Computed values

Cu3PSe3S [Cm] / an optimally tuned hybrid (PBE-based, with a spin-orbit correction) / computed difference between the minimum direct gap and the fundamental gap with the optimally tuned hybrid functional 0.11 eV
CuVO4 [Imma] / r2SCAN+U / O vacancy formation energy E_vac at the surface 0.29 eV
SrMnSi [P4/nmm] / r2SCAN+rVV10 / mass density 4.08 g/cm³ / signed distance to the hull of all other phases (positive above) -36 meV per atom / cohesive energy per atom 3.88 eV per atom
H-type La2Si2O7 / r²SCAN / computed minimum direct band gap 5.39 eV
Nd2SeS2 [Pnma] / r2SCAN+rVV10 / modulus of rigidity (G) 43 GPa / Young's modulus 110 GPa
NaGaSb2 [P4_2/mnm] / HSE06 / computed minimum direct band gap 0.80 eV / computed E_gap with SO coupling 0.57 eV
In [I4/mmm] / r²SCAN / net magnetic moment μ 0.00 μB per atom
Th5Ge3 [P6_3/mcm] / r²SCAN / mass density 10.29 g/cm³ / signed distance to the hull of all other phases (positive above) 58 meV per atom / cohesive energy per atom 5.82 eV per atom / total density of states (TDOS) at E_F 0.56 per eV per atom
BeZr6Cl12 [R-3] / r2SCAN+rVV10 / net magnetic moment μ 0.00 μB per atom
Bi2TeS2 [Pnma] / rev-vdW-DF2 / mass density 6.84 g/cm³ / signed distance to the hull of all other phases (positive above) 57 meV per atom
BaPbSeIF [P4/nmm] / optB86b-vdW / mass density 6.12 g/cm³
Sr6Ti4IrNbV12O48 [P-1], gap: G0W0, wavelength: 589, thickness: 500 / r2SCAN with independent particles and G0W0's gap, at long wavelengths / index of refraction n(λ → ∞) at the independent-particle level 2.10 / IPA birefringence Δn(0) in the static limit 0.053
Na2InGaGe4N8 [P1] / r2SCAN+rVV10 / E_f -0.37 eV per atom
TiNb2B6 [P6/mmm] / r²SCAN / E_f -0.89 eV per atom
pyrochlore Hg2Ru2O7 / HSE06 / computed band-gap energy 1.09 eV
NiPd3Be4 [P4/mmm] / r²SCAN / net magnetic moment μ 0.00 μB per atom
LaBN2 [Pnma] / r²SCAN / computed minimum direct band gap 1.26 eV
ZnBe4O5 [P2_1] / r²SCAN / mass density 3.91 g/cm³ / cohesive energy per atom 5.74 eV per atom
Sr21Zn41Si3P40 [P3] / LAK / atomic volume 21.3 Å³ per atom
Ca2GaSbO6 [R3] / HSE06 / computed band-gap energy 5.23 eV
LaBiSe [P4/nmm] / r2SCAN+rVV10 / net magnetic moment μ 0.00 μB per atom
VO2 [C2/c] / r2SCAN+U / atomic volume 11.9 Å³ per atom; vs measured: VO2 (P21/c): volume = 9.79 Å³/atom (diffraction)
TlFe(CO3)(SeO3) [R3] / r2SCAN+U+rVV10 / largest atomic magnetic moment 3.98 μB / saturation magnetic polarisation J_s 0.00 T / ferromagnetic stabilization energy relative to the lowest competing magnetic order -21 meV per magnetic atom
Mg3Ge3V2O12 [C2/m] / r2SCAN+U / E_f -2.44 eV per atom
V2Tc2CoSi [P-3m1] / r²SCAN / E_f -0.48 eV per atom
Fe3Si [Fm-3m] / r²SCAN / net magnetic moment μ 1.64 μB per atom; vs measured: saturation moment per atom = 1.21 μB (D0_3 (AlFe3 type), 6.5 K)
SiN [Pnnm] / DD-r2SCANH / computed band-gap energy 3.33 eV
LiSnN [P6_3mc] / the RPA on parting layers (on PBEsol's orbitals, with r2SCAN+rVV10's spacing and relaxation) / RPA interlayer binding energy 60.8 meV/Å²
Ti2PN [P6_3/mmc], (0001) surface plane, slab: large / the study of adsorption in BEEF-vdW (on RPBE's structures) / BEEF-vdW ensemble uncertainty in the H adsorption energy 0.12 eV
Rh2Pd6ZnIn7 [P4/mmm], (112) surface / r2SCAN+rVV10 / surface energy 1.34 J m-2
LiMg5Ti12O30 [Amm2] / r²SCAN (remark: the magnetic order is undecided) / net magnetic moment μ 0.02 μB per atom
HfZrO4 [I-4m2] / r²SCAN / E_f -3.73 eV per atom